GaNbO4 (space group C2/m) by r2SCAN -> mean Ga–neighbor distance (6 nearest neighbors) 1.986 Å
BeAg2GeTe3Se (space group P1), +3% biaxial strain in the (001) plane by PBEsol -> energy relative to the unstrained structure 7.719 meV per atom, average in-plane normal stress (+ tensile, − compressive) 1.513 GPa
trigonal AgIn3Ni (space group P3m1) by PET-OMat-S (machine-learned potential) -> bulk elastic modulus 68 GPa
monoclinic AsMg5P7 (space group Cm) by PBEsol -> m_e* 0.25 m_e
trigonal Ag2PbSe2 (space group P-3m1) by AK13 (remark: doubtful) -> hole eff. mass (directional harmonic avg.) 0.964 m_e
rhombohedral Ga4HgP4S (space group R3m) by PET-OMAD-S (machine-learned potential) -> Voigt–Reuss–Hill shear modulus 39.46 GPa, aggregate Young's modulus Y (VRH) 100.7 GPa, elastic tensor component C11 130.8 GPa, elastic tensor component C12 45.59 GPa, elastic tensor component C13 41.47 GPa, elastic tensor component C33 157.0 GPa
tetragonal SrHfO3 (space group I4/mcm), -1.5% biaxial strain in the (110) plane by HSE06 -> calculated min. direct gap 5.749 eV [experiment: SrHfO3 (Pnma): band gap 6.1 eV (film, spectroscopic ellipsometry)]
tetragonal CdSe (space group P42/mnm) by HSE06 -> V/N 30.5 A^3/atom [experiment: CdSe (P63mc): volume 28.05 Å³/atom (diffraction)]